MnAs2O6 (#162) / DFT (LDA) (remark: doubtful: it includes the strain energy of another functional's geometry) / E_form -1.42 eV per atom
Rb2CuAuCl2Br4 (#139), P = 1 GPa / DFT-PBEsol / cell volume per atom 27.7 Å3/atom
V2AlB2 (#65) / v2-sregTM / DOS near E_F (about ±0.2 eV) 0.647 states/eV per atom / spin polarization near the Fermi level 2.34 % / largest single-site spin moment (m_max) 0.712 Bohr magnetons
Co4Pd (#166), FM ordering / DFT (LDA) / DOS near E_F (about ±0.2 eV) 0.954 states/eV per atom / spin polarization near the Fermi level -65.76 % / largest single-site spin moment (m_max) 1.761 Bohr magnetons
Pb4SnSe3Te2 (#160), under biaxial strain of +1.5% in the (11-20) plane / DFT-r2SCAN / lattice constant c 55.28 Å / density 7.517 g/cm³ / mean nearest-neighbour distance 3.008 Å
Ni8CuAu3 (#187) / optPBE-vdW / cell volume per atom 13.3 Å3/atom
CCl3F3Ge (#12), lattice parameters set to CCl3F3Si values / DFT (LDA) (remark: doubtful) / CBM effective mass 2.74 m0
AuCl3 (P21/c) / rev-vdW-DF2 / cell volume per atom 25.9 Å3/atom [measured: volume 26.81 Å³/atom (diffraction)]